Pb2ScBiSn2O9 in Cmmm, orthorhombic by DFT (r2SCAN) -> average volume per atom 13.6 Å^3/atom
Pd5PbSb in P4/mmm, tetragonal by PET-OMAD-S (machine-learned potential) -> average volume per atom 17.5 Å^3/atom
TaV2Ge2 in P4/mbm, tetragonal, ε_[100] = -1%, uniaxial by LAK -> average volume per atom 15.3 Å^3/atom
AlTi2NbN4 in R3m, rhombohedral by DFT (PBEsol) -> average volume per atom 9.4 Å^3/atom
Be4HgTe5 in I-4m2 by DFT (r2SCAN) -> average volume per atom 25.0 Å^3/atom
ZrCoNi6 in P4/mmm by DFT (r2SCAN) -> average volume per atom 11.8 Å^3/atom
Zn2STe in I-42d, tetragonal by DFT (r2SCAN) -> average volume per atom 23.7 Å^3/atom
ZrNb2WC4 in R3m, rhombohedral by DFT (r2SCAN) -> average volume per atom 11.4 Å^3/atom
Ga4NP3 in P3m1, trigonal by DFT (PBEsol) -> average volume per atom 17.8 Å^3/atom
WGeO4 in Pnna, orthorhombic, +2% equibiaxial strain in (001) by PET-MAD-S 1.6 (machine-learned potential) -> average volume per atom 13.4 Å^3/atom
Hf4ZrSe8Te2 in P3m1, trigonal, at 2 GPa by r2SCAN+rVV10 -> average volume per atom 25.0 Å^3/atom
Hf3ZrSb2As2 in P-3m1, trigonal, -1.5% equibiaxial strain in (10-10) by PET-OMAD-S (machine-learned potential) -> average volume per atom 21.0 Å^3/atom
CoNi2 in C2/m, monoclinic, ε_[010] = -2%, uniaxial by DFT (PBEsol) -> average volume per atom 10.3 Å^3/atom
Pt3Cu7 in Amm2, orthorhombic by MACE-MPA-0 (machine-learned potential) -> average volume per atom 13.2 Å^3/atom
C2Br6Zn in P21/c, monoclinic, at 2 GPa by rVV10 -> average volume per atom 25.4 Å^3/atom
C10H24N2NiO6 in C2, monoclinic, at 1 GPa by r2SCAN+rVV10 -> average volume per atom 7.9 Å^3/atom [experimental value: C10H24N2NiO6 (C2) at ambient pressure: volume 8.98 Å³/atom (293 K, diffraction)]
Rh4CoNiAl6 in C2/m by DFT (r2SCAN) -> average volume per atom 12.7 Å^3/atom
C5H10CdN4O4S2 in P212121, at 2 GPa by HSE06+D3(BJ) -> average volume per atom 10.0 Å^3/atom
LaYFe2CSi2 in Cm, monoclinic by DFT (r2SCAN) -> average volume per atom 16.5 Å^3/atom
CaTl2Se2O8 in R-3m by hybrid DFT (HSE06) -> average volume per atom 16.8 Å^3/atom
wurtzite zinc monosulfide, -3% equibiaxial strain in (11-20) by Stillinger-Weber (force field) -> average volume per atom 19.3 Å^3/atom [experimental value: unstrained ZnS (P63mc): volume 19.81 Å³/atom (diffraction)]
C10H2F4O2S in P-1, at 2 GPa by rVV10 -> average volume per atom 10.5 Å^3/atom [experimental value: C10H2F4O2S (P-1) at ambient pressure: volume 11.88 Å³/atom (120 K, diffraction)]
Sn5Pb4Si3 in P3m1, trigonal, at 1 GPa by PET-OMat-S (machine-learned potential) -> average volume per atom 33.5 Å^3/atom
tin monocarbide in P63mc, hexagonal, ε_[11-20] = +0.8%, uniaxial by optB88-vdW -> average volume per atom 16.9 Å^3/atom
ZnP2 in R3m by DFT (LDA) -> average volume per atom 15.1 Å^3/atom [experimental value: ZnP2 (P41212): volume 19.99 Å³/atom (diffraction)]
BaNb5O8 in P4/m, tetragonal, -0.75% equibiaxial strain in (001) by DFT (PBEsol) -> average volume per atom 12.5 Å^3/atom
CoPtNi2Si4 in I4mm, tetragonal by r2SCAN+rVV10+SOC -> average volume per atom 11.9 Å^3/atom
Ga4BNP4 in R3m, rhombohedral by DFT (PBEsol) -> average volume per atom 16.5 Å^3/atom
RbKC2O2 in Cmcm by DFT (PBEsol) -> average volume per atom 17.2 Å^3/atom
Ta2Co in I4/mcm, tetragonal, ε_[001] = +1.6%, uniaxial by DFT (PBEsol) -> average volume per atom 15.2 Å^3/atom [experimental value: unstrained Ta2Co (I4/mcm): volume 15.49 Å³/atom (diffraction)]
Ta5WCo6 in Immm by hybrid DFT (HSE06) (remark: doubtful: a missing or small moment may come from starting with too little spin, or none) -> average volume per atom 13.7 Å^3/atom
YGaBr6 in Fm-3m, cubic by DFT (LDA) -> average volume per atom 35.4 Å^3/atom